crystal  space group  case  functional  remark  result  experiment
Mg₇SeSTe₅  No. 8  -  PET-MAD-S 1.6 (machine-learned potential)  -  lowest optical phonon at the zone centre (negative if imaginary) 39.93 cm⁻¹  -
ordered InP<sub>0.2</sub>As<sub>0.8</sub>  I-4  -  MACE-MPA-0 (machine-learned potential)  -  volume 29.0 Å³ per atom  -
rhombohedral BaTiO3  R3m  -  GGA-PBEsol  -  calculated smallest direct gap 2.640 eV  BaTiO3 (P4mm): smallest direct gap 3.05 eV (298 K, optical absorption)
Ba<sub>4</sub>Hf<sub>2</sub>ZrTiO<sub>12</sub>  I4mm  -1.5% [100] uniaxial strain, lateral dimensions fixed  PET-OMAD-S (machine-learned potential)  doubtful  energy relative to the unstrained cell 3.219 meV/atom; uniaxial stress, positive in tension -5.054 GPa  -
HfTi<sub>2</sub>NiSi<sub>4</sub>  Pm  biaxially strained by +1.5% in the (100) plane  PET-OMat-S (machine-learned potential)  -  volume 15.6 Å³ per atom  -
Cs<sub>2</sub>AuTlI<sub>6</sub>  P4/mmm  -  GGA-PBE  -  volume 45.5 Å³ per atom  -
RbO<sub>3</sub>I  R3m  -  PET-MAD-S 1.6 (machine-learned potential)  -  volume 18.5 Å³ per atom  RbO3I (Pm-3m): volume 18.47 Å³/atom (diffraction)
rutile titanium dioxide  -  -1% uniaxial deformation along [001]  DFT-LDA  -  calculated smallest direct gap 1.796 eV  unstrained TiO2 (rutile, P42/mnm): smallest direct gap 3.2 eV